DFT results

r2SCAN+rVV10 run on tetragonal AlH8PO8 (I-4c2) finished: E_f = -1.61 eV atom⁻¹
r²SCAN run on B19 TiPt (Pmma) (remark: the magnetic order is undecided) finished: magnetic moment = 0.00 μB per atom
the learned potential PET-MAD, at its own relaxed structure and not DFT's run on trigonal LiBe4PSe3 (P3m1) finished: MLIP equilibrium volume V_0 = 16.13 Å³ per atom, formation energy from geometry optimization with a machine learning interatomic potential alone = -0.810 eV atom⁻¹, MLIP hull distance at the MLIP-optimized geometry = 43 meV/atom
HSE run on triclinic TlCuW2O8 (P-1) finished: calculated E_g^dir = 0.80 eV
HSEsol run on tetragonal CsIn4Br5 (I4/mmm) finished: atomic volume = 37.6 Å³ per atom
r²SCAN run on Lu4FeC3 (Pm-3m) finished: density ρ = 10.31 g/cc, E_hull (compound itself excluded from the hull) = 621 meV/atom, cohesive energy = 5.42 eV atom⁻¹, total density of states (TDOS) at E_F = 0.52 per eV per atom
r2SCAN+rVV10 run on cubic ordered CsHg0.5Cd0.5Cl3 (Fm-3m) finished: density ρ = 4.54 g/cc, E_hull (compound itself excluded from the hull) = 7 meV/atom, cohesive energy = 2.83 eV atom⁻¹
r²SCAN run on tetragonal WCo2ZnAl4 (I4/mmm) finished: magnetic moment = 0.00 μB per atom
DD-r2SCANH run on orthorhombic Li3AlP2 (Cmce) finished: calculated band gap = 2.62 eV; vs experiment: band gap 2.75 eV (orthorhombic, approximate value)
HSE run on orthorhombic actinium nitride (AcN) (Pnma) finished: calculated band gap = 0.81 eV
r²SCAN run on Ca4EuO5 (P4/nmm), species: O2 finished: decomposition energy per O2 released = 12.12 eV per molecule, mass of O2 liberated in step 1 per unit mass of starting material = 4.1 %
r2SCAN+rVV10 run on KY2CuS4 (Cmcm) finished: energy change ΔE on losing sulfur as a solid = 1.33 eV per S atom, first-step mass loss due to S release = 3.9 %
r²SCAN run on monoclinic Rb2K2Lu4Nb2O13 (C2/c) finished: density ρ = 6.41 g/cc, cohesive energy = 6.10 eV atom⁻¹
r²SCAN run on orthorhombic Li2BaF4 (Ama2) finished: atomic volume = 11.7 Å³ per atom
r2SCAN+rVV10 run on tetragonal Pb2MgBr2F4 (P4mm) finished: E_f = -2.37 eV atom⁻¹
r²SCAN run on K2UTcO6 (Fm-3m) finished: atomic volume = 13.7 Å³ per atom
r²SCAN run on cubic MnNiRuSb (F-43m) finished: E_f = -0.13 eV atom⁻¹
r²SCAN run on tetragonal Li3OsO4 (I4/mmm) finished: calculated E_g^dir = 0.06 eV
HSE run on PbGe2O6 (P-31m) finished: calculated E_g^dir = 1.74 eV
r²SCAN run on LaCo3Ga2 (P6/mmm) finished: magnetic moment = 0.00 μB per atom
r²SCAN run on MoRhSi (Pnma), no spin finished: E_f = -0.57 eV atom⁻¹
r²SCAN run on monoclinic lithium carbonate (Li2CO3) (Cc) finished: E_f = -1.98 eV atom⁻¹; vs experiment: Li2CO3 (C2/c): formation enthalpy -1200 kJ/mol, or -2.1 eV/atom (thermochemical compilation)
r2SCAN+U+rVV10 run on pyrochlore iron(III) fluoride finished: E_f = -2.58 eV atom⁻¹; vs experiment: FeF3 (trigonal, R-3c): formation enthalpy -1042 kJ/mol, or -2.7 eV/atom
r²SCAN run on CsLaHf2S6 (C2/m) finished: E_f = -1.97 eV atom⁻¹
r2SCAN+rVV10 run on Na2CaTa2O7 (I4/mmm) finished: atomic volume = 13.0 Å³ per atom
r²SCAN run on rhombohedral KAgAc2Se4 (R-3m) finished: density ρ = 6.12 g/cc, cohesive energy = 4.39 eV atom⁻¹
GGA-PBE run on trigonal thallium tungstate (Tl2WO4) (P-3m1) finished: magnetic moment = 0.00 μB per atom
r²SCAN run on Sr2Ag(BO3)2 (C2/m) finished: calculated E_g^dir = 0.69 eV
GGA-PBEsol run on NiAs-type nickel bismuthide (P63/mmc) finished: density ρ = 11.79 g/cc, total density of states (TDOS) at E_F = 0.65 per eV per atom
r2SCAN+U run on BaFeO3 (C2/c) finished: density ρ = 5.92 g/cc, E_hull (compound itself excluded from the hull) = 80 meV/atom; vs experiment: BaFeO3 (perovskite type): density 6.303 g/cm³ (X-ray cell volume)
GGA-PBE run on orthorhombic VNiB (Cmcm) finished: atomic volume = 9.7 Å³ per atom
r²SCAN run on monoclinic K5Ni2O6 (C2/m) finished: atomic volume = 18.5 Å³ per atom